Simulation summary

According to GGA-PBEsol, CaPbTi2O6 [P4/mmm] (at 8 GPa) has a lattice parameter a of 5.428 angstrom, a unit-cell parameter c of 3.835 angstrom, a crystallographic density Dx of 6.452 g cm⁻³, a mean distance to the closest neighbouring atom of 2.074 angstrom, a shortest Ca–neighbor distance in the first coordination shell of 2.682 angstrom and a largest Ca–ligand distance in the first coordination shell of 2.714 angstrom. According to GGA-PBE, tetragonal K2SnBr6 (+2% uniaxial strain along [100], other dimensions held) has an elastic strain energy of 0.441 meV atom⁻¹ and a uniaxial stress (tension positive) of 0.236 GPa. At the GGA-PBEsol level, Fe8PtNi3 [P-3m1] (+1.5% uniaxial strain along [0001]) shows a net spin moment of 1.91 μ_B/atom. According to Buckingham (force field), rutile TiO2 (-2.4% uniaxial strain along [001]) has a cell volume per atom of 10.0 Å3/atom. Experiment gives unstrained TiO2 (P42/mnm) a volume of 10.40 Å³/atom (diffraction). According to HSE06 hybrid DFT, YFeO3 [R-3] has a calculated VBM–CBM gap of 3.49 eV. In the lab, YFeO3 (Pnma) shows a band gap of 2.6 eV (n-type). At the GGA-PBEsol level, ordered Hf0.5Ti0.5GeSi [F222] (-3% uniaxial strain along [100]) shows a lattice parameter a of 4.834 angstrom, a cell length b of 8.550 angstrom, a unit-cell parameter c of 8.896 angstrom, a crystallographic density Dx of 7.728 g cm⁻³, a mean distance to the closest neighbouring atom of 2.619 angstrom and a shortest Ge–neighbor distance in the first coordination shell of 2.608 angstrom. According to GGA-PBEsol, ordered Cd0.2Zn0.8S0.8Se0.2 [R3m] has a ΔEf of -0.72 eV per atom. According to GGA-PBEsol, HgSiSb2 [P4/mmm] has a density of states N(E) averaged over approximately EF ± 0.2 eV of 0.418 states/eV per atom and a mean magnitude of the group velocity on the Fermi surface of 9.489 10⁵ m/s. According to GGA-PBE, ordered Li9Si1.5Ge2.5 [P3m1] has a ΔEf of -0.31 eV per atom. According to AM05, CoIn3 [P42/mnm] (-1.5% biaxial strain in the (001) plane) has a calculated VBM–CBM gap of 0.00 eV. According to MACE-MPA-0 (machine-learned potential), ordered CdIn1.5Ga0.5O4 [R-3m] (+0.8% biaxial strain in the (0001) plane) has an elastic strain energy of 1.325 meV atom⁻¹ and a mean in-plane stress (negative in compression) of 1.903 GPa. At the PBE+D3(BJ) level, ZrSnO4 [P-3m1] (+1.5% biaxial strain in the (0001) plane) shows a strain along the (0001) plane normal of -0.953 %.